Simulation summary

[r²SCAN+rVV10] Ru2Cu (I4/mmm, #139): density of states N(E) averaged over approximately EF ± 0.2 eV = 0.694 states/eV per atom, mean Fermi velocity ⟨vF⟩ = 5.255 10⁵ m/s, isotropically averaged Drude plasma energy = 6.574 eV, intraband plasma energy for polarisation parallel to the basal plane = 7.206 eV, free-carrier plasma energy in the c direction = 5.081 eV, ⟨ρλ⟩ (orientational average) = 6.860 10⁻¹⁶ Ω m²
[GW (G₀W₀@r²SCAN)] Zr2TiHfO8 (C222, #21), with the lattice vectors of Zr2TiGeO8: calculated minimum direct band gap = 5.141 eV
[r2SCAN] Na2YScSe2S2 (P2/m, #10) (remark: doubtful): effective mass of electrons = 0.65 m₀
[PET-MAD-S 1.6 (machine-learned potential)] BaHgAsH (P4/nmm, #129), biaxially strained by -1.5% in the (001) plane, cell otherwise fixed: lowest zone-centre optic mode frequency (negative when imaginary) = 41.78 cm^-1
[HSEsol+SOC] Mg2SiTe3Se (Cm, #8): calculated energy gap = 2.45 eV
[HSE06+D3(BJ)] V2O5 (P-1, #2): calculated minimum direct band gap = 3.616 eV; vs experimental value: V2O5 (Pmmn): smallest direct gap 2.3 eV (powder, diffuse reflectance)
[r2SCAN] 1T-NiTe2 (P-3m1, #164): atomic volume = 23.3 Å^3/atom; vs experimental value: volume 22.94 Å³/atom (diffraction)
[MACE-MPA-0 (machine-learned potential)] ScLaRu2Sn2 (P4mm, #99): ΔHf = -0.49 eV per atom
[PBE0] CdSiP2 (I-42d, #122): calculated minimum direct band gap = 2.681 eV; vs experimental value: smallest direct gap 2.71 eV (chalcopyrite, 90 K, thermoreflectance)
[PBEsol] Li10N3Br (P-6m2, #187), +1% equibiaxial strain in (0001): calculated energy gap = 1.41 eV
[rVV10] BN (Fmm2, #42), [001]–[100] shear strain: +6.75%: lowest zone-centre optic mode frequency (negative when imaginary) = 747.0 cm^-1
[PBEsol] tetragonal TlInTe2 (I4/mcm, #140), under an applied pressure of 3 GPa: atomic volume = 28.8 Å^3/atom; vs experimental value: TlInTe2 (I4/mcm) at ambient pressure: volume 32.38 Å³/atom (diffraction)
[r²SCAN+rVV10] beta-KrF2, under an applied pressure of 0.5 GPa: a-axis length = 4.446 Å, unit cell dimension c = 5.666 Å, volumetric mass density = 3.611 g cm⁻³, mean NN distance = 1.898 Å, shortest Kr–X distance (X in the first shell) = 1.898 Å, longest Kr–neighbour distance in the first coordination sphere = 1.898 Å; vs experimental value: KrF2 (P42/mnm) at ambient pressure: a = 4.585, c = 5.827 Å (193 K); KrF2 (tetragonal) at ambient pressure: density 3.24 g/cm³ (298 K)
[PET-OMat-S (machine-learned potential)] IrInS (Pmn21): atomic volume = 19.0 Å^3/atom
[r2SCAN] La2S2Se (Immm, #71): average electronic part of the relative permittivity = 5.198, n_avg (long-wavelength limit, mean over directions) = 2.280
[LDA] PtIr (Pmmn, #59): atomic volume = 14.2 Å^3/atom
[EAM (force field)] Mo3Co (Cmmm, #65) (remark: doubtful: it relaxed to a cell whose proportions differ from the given one's by over 8%): atomic volume = 14.8 Å^3/atom
[r²SCAN+rVV10] Ta2WMoC4 (Pmm2, #25), with the lattice vectors of Ta2WMoN4: density of states N(E) averaged over approximately EF ± 0.2 eV = 0.498 states/eV per atom
[LDA] Sr2SeTe (R3m, #160): calculated energy gap = 1.74 eV
[PBEsol] YNbO4 (I41/amd, #141): effective mass of electrons = 0.99 m₀
[PBEsol] zircon-type ZrSiO4, +1.5% equibiaxial strain in (110): lowest zone-centre optic mode frequency (negative when imaginary) = 137.8 cm^-1, average electronic part of the relative permittivity = 4.224, n_avg (long-wavelength limit, mean over directions) = 2.055; vs experimental value: unstrained ZrSiO4 (zircon, I41/amd): electronic permittivity 3.84 (above 10^12 Hz), refractive index 1.95 (average value)
[r²SCAN+rVV10] HfVSe2Te2 (P-6m2, #187): atomic volume = 25.4 Å^3/atom
[MACE-MPA-0 (machine-learned potential)] SrScAu2Ga2 (P-3m1): lowest zone-centre optic mode frequency (negative when imaginary) = 54.25 cm^-1
[r2SCAN] TaMoSe2Te2 (P3m1, #156), -1.6% equibiaxial strain in (0001): calculated energy gap = 0.00 eV
[PET-MAD-S 1.6 (machine-learned potential)] CuGaAl (P4/nmm, #129) (remark: without LO-TO splitting): highest Γ-point phonon frequency = 308 cm^-1
[r2SCAN] InGa2BP3Sb (Amm2): effective mass of electrons = 0.29 m₀
[HSE06] Cs3Au2I (Immm, #71), uniaxially strained by -3% along [001] (remark: without LO-TO splitting): highest Γ-point phonon frequency = 70 cm^-1
[MACE-MPA-0 (machine-learned potential)] Zn7Sb (P-6m2): ΔHf = 0.10 eV per atom
[r2SCAN] FePt5 (Cmmm): ΔHf = -0.22 eV per atom
[PBEsol] Rb2LiScCl6 (Fm-3m): ΔHf = -2.10 eV per atom
[r²SCAN+rVV10] GeS2 (P42/nmc): atomic volume = 22.1 Å^3/atom; vs experimental value: GeS2 (I-42d): volume 22.88 Å³/atom (diffraction)
[PBEsol] Ba2H2BrI (P4mm, #99): calculated energy gap = 2.65 eV